DFT results

compound	space group	case	functional	remark	average volume per atom [A^3/atom]	experimental value
Ni<sub>6</sub>BBi<sub>2</sub>	Fm-3m	-1% uniaxial deformation along [110]	DFT-PBEsol	-	12.8	-
TiS<sub>2</sub>	P6<sub>3</sub>mc	-	DFT (LDA)	-	17.8	TiS2 (C2/m): volume = 39.12 Å³/atom (diffraction)
SbNS<sub>2</sub>F<sub>6</sub>	C2/m	under 1 GPa pressure	r2SCAN+D3(BJ)	-	15.3	-
Au<sub>3</sub>SbO<sub>4</sub>	P-43n	-	MACE-MPA-0 (machine-learned potential)	-	16.0	-
Pt<sub>5</sub>Nb<sub>3</sub>	P4/mmm	-	DFT-r2SCAN	-	16.0	-
Al<sub>3</sub>IrFe<sub>2</sub>	P4/mmm	-	DFT-PBEsol	-	12.1	-
C4Cl3CoO4Si	R3	+1.5% uniaxial strain along [11-20]	HSE06+D3	-	20.1	-
K3ClBr2	P-3m1	-	DFT-r2SCAN	-	34.4	-
BiTiZr<sub>2</sub>	Cmcm	-1.5% uniaxial deformation along [001]	PET-OMat-S (machine-learned potential)	doubtful: it relaxed to a cell whose proportions differ from the given one's by over 8%	23.1	-
Rb<sub>2</sub>TeO<sub>2</sub>F<sub>4</sub>	I4/m	-	DFT-HSE06	doubtful: two programs disagree under PBEsol	20.0	-
Al<sub>3</sub>Cu<sub>3</sub>Ag<sub>2</sub>Ni<sub>2</sub>	Cm	-	DFT-PBEsol	-	13.7	-
Sn<sub>3</sub>Rh<sub>2</sub>La<sub>9</sub>	P-3m1	-	DFT-PBEsol	-	30.8	-
RhIrV<sub>3</sub>	Cmcm	-	DFT-PBEsol	-	13.4	-
RhNi<sub>5</sub>MnTa	Pmmm	-	DFT-PBEsol	-	11.8	-
BS	Fmm2	-	DFT (LDA)	-	13.4	-
Zn<sub>2</sub>CdO<sub>3</sub>	P3m1	-	BEEF-vdW	-	14.1	-